Calculated properties

When the (001) anatase-type zirconium dioxide surface (I4₁/amd, No. 141) (t_film = 13.3 Å) is calculated with PBE (remark: doubtful: it includes the strain energy of another functional's geometry), the specific surface energy is 1.08 J m-2. Experimentally, ZrO2 (phase not stated) has a mean surface energy of 0.6 J/m².
When the (100) surface plane of cerium dioxide (CeO₂) (I4₁/amd, No. 141) (t_film = 6.4 Å) is calculated with revPBE+D3(BJ), the electron affinity χ is 3.54 eV. In the lab, CeO2 (Fm-3m) shows an electron affinity of 4 eV (from conduction band minimum versus vacuum).
We ran PET-OMat-S (machine-learned potential) on the (010) surface of FeSb2 (Pnnm) (6.5 Å film) and found that its specific surface energy is 0.88 J m-2.
We ran LDA on ordered Mg₀.₄Cd₀.₂Hg₀.₄S₀.₄Te₀.₆ (Cm, No. 8) and found that its a is 22.65 Å, its b-axis lattice constant is 4.351 Å, its c lattice constant is 6.001 Å, its crystallographic density D_x is 5.868 g cm⁻³, its mean nearest-neighbour (NN) spacing is 2.586 Å and its lattice parameter β (conventional cell) is 105.0 deg.
When ScTiBiAlO6 (R3) is calculated with r2SCAN, the N(E) within ~0.4 eV of E_F is 0.138 states/eV per atom, the DOS spin polarization near E_F is 39.19 % and the largest atomic spin magnetic moment is 0.329 μB.
We ran PBE+D3 on the (100) surface of LaCuSb2 (P4/nmm) (4.3 Å film) and found that its N(E) within ~0.2 eV of E_F is 0.417 states/eV per atom.
When LaAlSe3 (R3c) is calculated with SevenNet-0 (machine-learned potential), the mean atomic volume is 31.8 Å³ per atom.
We ran MACE-MPA-0 (machine-learned potential) on the (010) Ge₂NPO surface (Cc, No. 9) (t_film = 12.4 Å) and found that its specific surface energy is 0.70 J m-2.
We ran HSEsol on Te on a lattice site in trigonal selenium (P3₂21, No. 154) (3.7% Te-doped) and found that its calculated largest energy gap near the Fermi level is 0.881 eV and its calculated HOMO-LUMO energy gap ΔE_HL is 0.881 eV. Experiment gives undoped Se (hexagonal selenium, P3121) a band gap of 1.8 eV (quoted experimental value).
When ordered Mg₀.₂₅Zn₀.₂₅Cd₀.₅O (Amm2, No. 38) is calculated with HSE06@PBE, the calculated bandgap energy is 2.08 eV.
We ran r2SCAN on Li₂PbGeS₄ (I4̄2m, No. 121) and found that its a is 6.516 Å and its c lattice constant is 7.874 Å. When it is measured, a = 6.522, c = 7.76 Å (tetragonal, 173 K).
When a nanosheet of HfSnS₂Se₂ (Pm, No. 6) (N = 2 layers) is calculated with LDA (remark: doubtful), the work function Φ is 6.15 eV.
When a neutral Ni-on-Pd antisite in PtPdNi2Si4 (Pm) (32-atom cell, from the pure elements) is calculated with r2SCAN+rVV10 (remark: doubtful: it includes the strain energy of another functional's geometry), the defect formation energy is 0.16 eV.
When ordered In₀.₄Al₀.₄Ga₀.₂As (C2, No. 5) is calculated with PET-MAD-S 1.6 (machine-learned potential), the incompressibility is 63 GPa.
We ran PBE on CsSrICl2 (P4mm) (remark: doubtful) and found that its reciprocal of the direction-averaged inverse hole effective mass is 2.047 m₀.
We ran r2SCAN on TiAu4 (I4/m) (remark: doubtful) and found that its N(E) within ~0.4 eV of E_F is 0.483 states/eV per atom.
When NbMoAs₂ (P2₁/m, No. 11) is calculated with PW91, the calculated bandgap energy is 0.00 eV.
When the (110) K₆Cl₅Br surface (P2/m, No. 10) (t_film = 11.8 Å) is calculated with HSE06, the ionization energy is 6.25 eV.
When the (112̄0) Li₄Mg₂AuGa surface (R3m, No. 160) (t_film = 6.9 Å) is calculated with RPBE+D3, the work function Φ is 3.62 eV.
We ran PBEsol on the (100) surface plane of dicesium trisulfide (Cs₂S₃) (Cmc2₁, No. 36) (t_film = 15.1 Å) and found that its ionization energy is 4.28 eV.
We ran r2SCAN+SOC on Sn2MoWO10 (Pm) (remark: doubtful: the cell and its end members may not have kept one structure) and found that its mixing energy relative to SnWO₅ and SnMoO₅ in the Pmc21 structure is 0.585 meV per atom.
We ran PBEsol on a neutral Cu vacancy in Na2Cu2TeO6 (C2/m) (33-atom cell) and found that its cell spin magnetic moment is 1 μB and its largest atomic spin magnetic moment is 0.519 μB.
We ran PBEsol on the (112̄0) CuPt-type In₀.₅Al₀.₅P surface (t_film = 4.0 Å) and found that its mean nearest-neighbour (NN) spacing is 2.351 Å, its film thickness (nucleus to nucleus) is 2.634 Å and its minimum interatomic distance is 2.298 Å.
We ran PET-MAD-S 1.6 (machine-learned potential) on BeZnS₂ (P4̄m2, No. 115) and found that its mixing energy relative to BeS and ZnS in the F4̄3m structure is 17.83 meV per atom.
When La4InSnGe4 (P4/m) is calculated with optB88-vdW, the N(E) within ~0.4 eV of E_F is 0.443 states/eV per atom.
When the (100) ordered Zr₀.₅Ti₀.₅Si surface (Pmn2₁, No. 31) (t_film = 7.4 Å) is calculated with r2SCAN (remark: doubtful: it includes the strain energy of another functional's geometry), the specific surface energy is 1.91 J m-2.
When rhombohedral CrCl3 (R-3) is calculated with RPBE, the largest atomic spin magnetic moment is 2.730 μB. Experimentally, it has an ordered moment of 2.86 μB (single crystal, for Cr, 5.5 K, single-crystal neutron diffraction).
When Co2NiSi6 (P-3m1) is calculated with PBEsol, the E_form is -0.55 eV per atom.
When a neutral In vacancy in ScInO3 (R-3) (40-atom cell) is calculated with r2SCAN, the calculated largest energy gap near the Fermi level is 2.987 eV and the calculated HOMO-LUMO energy gap ΔE_HL is 0.704 eV.
When geikielite (magnesium titanate) is calculated with PBEsol, the mean electronic dielectric constant ε_∞ is 4.744.
When a nanosheet of cerium tritelluride (CeTe₃) (Cmcm, No. 63) (1L nanosheet) is calculated with PBE+D3(BJ), the mean nearest-neighbour (NN) spacing is 3.152 Å, the vertical height h between the lowest and highest atoms is 9.056 Å and the a is 4.367 Å.
When a (110) thin film of gallium nitride (GaN) (approximately 8 Å thick, with In on the outermost Ga sites) is calculated with PBE, the electron affinity χ is 4.66 eV.